SnS [Pnma]
functional: GW (G0W0 from PBE)
remark: doubtful: the k-points may have missed a band edge, or a crossing of bands
calculated minimum direct energy gap: 1.124 eV
measured: smallest direct gap = 1.39 eV (alpha-SnS, orthorhombic Pnma, single crystal, 27 K, spectroscopic ellipsometry)

GeC2O6 [C2]
functional: MACE-MPA-0 (machine-learned potential)
enthalpy of formation: -1.25 eV per atom

rhombohedral Ga3Al2Sb3Bi2 [No. 160]
functional: PET-OMat-S (machine-learned potential)
elastic constant C44: 22.73 GPa

orthorhombic HfGe2SiO8 [No. 35]
functional: DFT (LDA)
hole eff. mass (directional harmonic avg.): 1.520 m0

orthorhombic Sn2Si (tin silicide) [No. 44]
functional: DFT (PBE)
mean atomic volume: 30.6 Å3/atom

TaNbP2 [Imm2]
functional: WC
mean atomic volume: 15.6 Å3/atom

germanium telluride (GeTe), sheet, biaxially strained in plane by +3%
functional: HSE06@PBE
calculated band gap Eg: 1.22 eV

trigonal Si2CGe [No. 156], uniaxial [11-20] strain of +2.4%, laterally clamped
functional: GFN1-xTB (tight binding)
density of electronic states g(E) within roughly 0.2 eV on either side of the Fermi level: 0.053 states/eV per atom
E_strained − E_unstrained: 5.132 meV/atom
longitudinal stress in uniaxial tension (+) or compression (−): 4.109 GPa

C15 ZrZn2
functional: SCAN
mean atomic volume: 16.2 Å3/atom
measured: volume = 16.86 Å³/atom (diffraction)

tin disulfide (SnS2), sheet, biaxially strained in plane by +1.5%
functional: PBE+D3(BJ)
conduction band minimum below the vacuum level: 5.25 eV

tetragonal CsPbBr2Cl [No. 123], ε_biax = +1% in the (110) plane
functional: AM05
remark: without LO-TO splitting
top zone-centre optical mode: 134 cm-1

Janus SnSSe [P3m1]
functional: GW (G0W0 from LDA)
calculated band gap Eg: 1.14 eV
measured: SnSSe (alloy, P-3m1): band gap = 1.59 eV (nanostructure, diffuse reflectance)